formula; space group; case; functional; result; measured
MgNiP; F-43m; -; DFT (LDA); bulk modulus B0 126 GPa; -
SiO2; Cc; at 3 GPa; DFT-PBEsol; cell volume per atom 13.5 A^3/atom; SiO2 (Cc) at ambient pressure: volume = 14.74 Å³/atom (diffraction)
rhombohedral Sb; -; -1% uniaxial strain along [1-100]; DFT-PBEsol; cell volume per atom 29.7 A^3/atom; unstrained Sb (R-3m): volume = 29.96 Å³/atom (4 K, diffraction)
BaMg2Sb2; P-3m1; +1.6% biaxial strain in the (0001) plane, other dimensions held; HSE06@PBE; computed band gap 1.36 eV; -
IrCu; P-6m2; -; DFT-PBEsol; "C13 158.1 GPa; C33 400.0 GPa; C44 62.84 GPa; ħω_p (directional average) 6.026 eV; ħω_p,ab 6.675 eV; c-axis Drude plasma frequency 4.454 eV"; -
rock-salt SiC; -; -; GFN1-xTB (tight binding); computed band gap 3.29 eV; SiC (phase not stated): band gap = 2.3 eV (298 K, one of two polymorphs)
villiaumite (NaF); -; -; DFT-PBEsol; "speed of sound (longitudinal, polycrystalline) 5.745 km/s; isotropic aggregate VS 3.383 km/s; θD from the mean sound velocity 482.3 K"; longitudinal speed of sound = 5.66 km/s (rock salt, polycrystal), transverse speed of sound = 3.33 km/s (isotropic speed), Debye temperature = 492 K (NaCl structure, from elastic constants, near 0 K)
hexagonal CdSe; -; -; bond-order (force field); cell volume per atom 27.6 A^3/atom; volume = 28.05 Å³/atom (diffraction)